- zinc-blende GaN (space group F-43m), (110) slab, 4.8 Å film: HSE06 hybrid DFT computed direct gap Eg,dir 2.739 eV; vs measured: bulk GaN (zincblende, F-43m): band gap = 3.23 eV (298 K)
- BiSbSeTe2 (space group R3m): DFT-LDA (remark: doubtful: the gap is so narrow that the bands may be crossed or inverted) computed direct gap Eg,dir 0.136 eV
- alpha-LiFeO2-type LiInO2, (110) slab, 4.6 Å film: HSE06@PBE computed direct gap Eg,dir 2.791 eV
- PbBrI (space group P3m1): DFT (PBEsol) computed direct gap Eg,dir 2.274 eV
- GaP, (110) surface slab, about 10 Å thick: HSE06@PBE computed direct gap Eg,dir 2.367 eV
- Sr2H3I (space group P-3m1), (11-20) slab, 4.2 Å film: r2SCAN meta-GGA computed direct gap Eg,dir 3.551 eV
- LuOF (space group R-3m), (0001) slab, 18.6 Å film: HSE06@PBE computed direct gap Eg,dir 6.603 eV
- ordered Sn0.25Si0.75 (space group P3m1), (11-20) slab, 4.0 Å film, hydrogen-capped: HSEsol computed direct gap Eg,dir 3.743 eV
- w-AlN, (10-10) slab, 16.2 Å film: HSE06@PBE computed direct gap Eg,dir 4.159 eV; vs measured: bulk AlN (2H, P63mc): band gap = 6.2 eV (direct)
- MgZn2O3 (space group Immm), (001) slab, 18.0 Å film: DFT (PBEsol) computed direct gap Eg,dir 0.963 eV; vs measured: MgZn2O3 (alloy, P63mc): band gap = 3.99 eV (film, optical transmission)
- MgSiSb2 (space group Pna2_1), (010) slab, 13.5 Å film: PBE+D3(BJ) computed direct gap Eg,dir 1.011 eV
- rock-salt CaTe (space group Fm-3m), (110) slab, 20.0 Å film: DFT (PBE) computed direct gap Eg,dir 1.309 eV
- Ga2Al3P4As (space group Cm): r2SCAN meta-GGA computed direct gap Eg,dir 2.268 eV
- phase III KNO3, (11-20) slab, 11.0 Å film: r2SCAN meta-GGA computed direct gap Eg,dir 3.510 eV
- ilmenite-type CdSnO3, (11-20) slab, 5.5 Å film: DFT (PBEsol) computed direct gap Eg,dir 1.411 eV; vs measured: bulk CdSnO3 (ilmenite, R-3): band gap = 3.07 eV
- Ta2O5 (space group Cmmm): PBE0@PBE computed direct gap Eg,dir 5.168 eV; vs measured: Ta2O5 (Amm2): band gap = 4.0 eV (powder, diffuse reflectance)